First-principles data

orthorhombic Cu4CaSrO6 (space group Pmm2) by DFT-PBEsol → average DOS within approximately ±0.4 eV of the Fermi level 0.296 states/eV per atom
L12 Ir3V, Sn_V center, 1 out of 8 by hybrid DFT (HSE06) → average DOS within approximately ±0.4 eV of the Fermi level 0.342 states/eV per atom
hexagonal Al2CaSi2 (space group P63/mmc), Ge_Si center, 1 out of 12 by hybrid DFT (HSE06) → average DOS within approximately ±0.4 eV of the Fermi level 0.104 states/eV per atom
tetragonal Ta2TiSi2 (space group P4/mbm), Al_Si center, 1 out of 12 by DFT (r2SCAN) → average DOS within approximately ±0.4 eV of the Fermi level 0.287 states/eV per atom
monoclinic CrWNbN3 (space group Cm), Al_Cr center, 1 out of 4 by DFT (r2SCAN) → average DOS within approximately ±0.4 eV of the Fermi level 0.361 states/eV per atom, spin polarization P close to the Fermi level -0.70 %, net spin magnetisation per cell 2.631 μ_B, largest atomic spin magnetic moment 2.770 μ_B
FeCoPdNi (space group P4mm) by DFT-PBEsol → average DOS within approximately ±0.4 eV of the Fermi level 1.058 states/eV per atom, spin polarization P close to the Fermi level -67.44 %, largest atomic spin magnetic moment 2.780 μ_B
rhombohedral Al3AuSc2 (space group R-3m) by HSEsol → average DOS within approximately ±0.4 eV of the Fermi level 0.563 states/eV per atom
hexagonal Cu4ScLa (space group P6/mmm), neutral H_i center, cell size N_atoms = 24 by HSEsol → average DOS within approximately ±0.4 eV of the Fermi level 0.559 states/eV per atom
tetragonal AgPd12Mg3 (space group P4/mmm) by OFR2 → average DOS within approximately ±0.4 eV of the Fermi level 0.871 states/eV per atom
A15 RhCr3 by LDA (VWN) → average DOS within approximately ±0.4 eV of the Fermi level 1.435 states/eV per atom
hexagonal Pb3ZnCa5 (space group P63/mcm) by r²SCAN+SOC → average DOS within approximately ±0.4 eV of the Fermi level 0.537 states/eV per atom
ZrVSe4 (space group P21), neutral Zr interstitial, 24-atom cell by AM05 → average DOS within approximately ±0.4 eV of the Fermi level 0.475 states/eV per atom, spin polarization P close to the Fermi level 39.05 %, net spin magnetisation per cell 5.731 μ_B, largest atomic spin magnetic moment 1.683 μ_B
monoclinic In3AgAu6 (space group P21/m) by DFT (r2SCAN) → average DOS within approximately ±0.4 eV of the Fermi level 0.285 states/eV per atom
orthorhombic Ta2YN4 (space group Cmcm), As_N center (next to 3 Ta and 2 Y), 1 out of 24 by DFT (r2SCAN) → average DOS within approximately ±0.4 eV of the Fermi level 0.164 states/eV per atom
Nb3Br8, neutral Va_Br center (site 2 of 4) in a sheet, cell size N_atoms = 33 by hybrid DFT (HSE06) → average DOS within approximately ±0.4 eV of the Fermi level 0.266 states/eV per atom
tetragonal BiTi2 (space group I4/mmm), Pb_Bi center, 1 out of 10 by DFT (LDA) → average DOS within approximately ±0.4 eV of the Fermi level 1.327 states/eV per atom
cubic Laves phase Al2La, Sn_Al center, 1 out of 32 by r²SCAN-L → average DOS within approximately ±0.4 eV of the Fermi level 0.542 states/eV per atom
triclinic Ga3Zn8Sr3 (space group P-1), neutral Va_Sr center (next to 4 Ga and 12 Zn), cell size N_atoms = 28 by DFT (r2SCAN) → average DOS within approximately ±0.4 eV of the Fermi level 0.346 states/eV per atom
CrPtPdNi (space group F222), neutral Ni-on-Pt antisite, 32-atom cell by DFT-PBEsol → average DOS within approximately ±0.4 eV of the Fermi level 1.112 states/eV per atom, net spin magnetisation per cell 0.000 μ_B, largest atomic spin magnetic moment 2.375 μ_B
cubic Ni4RhTa (space group F-43m) by hybrid DFT (HSE06) → average DOS within approximately ±0.4 eV of the Fermi level 0.612 states/eV per atom
tetragonal AuSr2Sb (space group P4/mmm) by DFT-PBEsol → average DOS within approximately ±0.4 eV of the Fermi level 0.322 states/eV per atom
monoclinic Y6C2PS3 (space group C2/m), B_C center, 1 out of 6 by DFT-PBEsol → average DOS within approximately ±0.4 eV of the Fermi level 0.188 states/eV per atom
cubic Y4AsSe3 (space group Pm-3m), neutral Va_As center, cell size N_atoms = 32 by HISS → average DOS within approximately ±0.4 eV of the Fermi level 0.429 states/eV per atom
orthorhombic Al8CuPtRh2 (space group C222) by DFT (LDA) → average DOS within approximately ±0.4 eV of the Fermi level 0.410 states/eV per atom
tetragonal InAu2Y2 (space group P4/mbm), neutral Va_Au center, cell size N_atoms = 30 by DFT (r2SCAN) → average DOS within approximately ±0.4 eV of the Fermi level 0.589 states/eV per atom
Co3TeO6 (space group R3) by GAM (remark: not the ground state) → average DOS within approximately ±0.4 eV of the Fermi level 0.807 states/eV per atom, spin polarization P close to the Fermi level -98.01 %, largest atomic spin magnetic moment 2.622 μ_B [expt.: ordered moment = 2.87 μB (for Co, 1.5 K, neutron powder diffraction)]
YPd2Si (space group P63/mmc), neutral Pd interstitial, 32-atom cell by DFT-PBEsol → average DOS within approximately ±0.4 eV of the Fermi level 0.510 states/eV per atom
tetragonal Al3CuPt2 (space group P-4m2), Pb_Al center (next to 4 Pt), 1 out of 12 by r²SCAN+rVV10 → average DOS within approximately ±0.4 eV of the Fermi level 0.377 states/eV per atom
Pd2Au5Ag (space group Pbam), Cu substituting for Au (site 1 of 3), 1 in 20 by DFT (r2SCAN) → average DOS within approximately ±0.4 eV of the Fermi level 0.313 states/eV per atom
cubic Fe8Mn3Si5 (space group Pm-3m), neutral Si_Fe center, cell size N_atoms = 32 by r²SCAN+rVV10 (remark: doubtful) → average DOS within approximately ±0.4 eV of the Fermi level 0.473 states/eV per atom, spin polarization P close to the Fermi level 74.67 %, net spin magnetisation per cell 20 μ_B, largest atomic spin magnetic moment 2.943 μ_B
tetragonal AgPd3Ca2Sb4 (space group P-4m2), neutral Va_Ca center, cell size N_atoms = 30 by DFT (r2SCAN) → average DOS within approximately ±0.4 eV of the Fermi level 0.429 states/eV per atom
In4N3P (space group P3m1) by DFT (r2SCAN) → average DOS within approximately ±0.4 eV of the Fermi level 0.073 states/eV per atom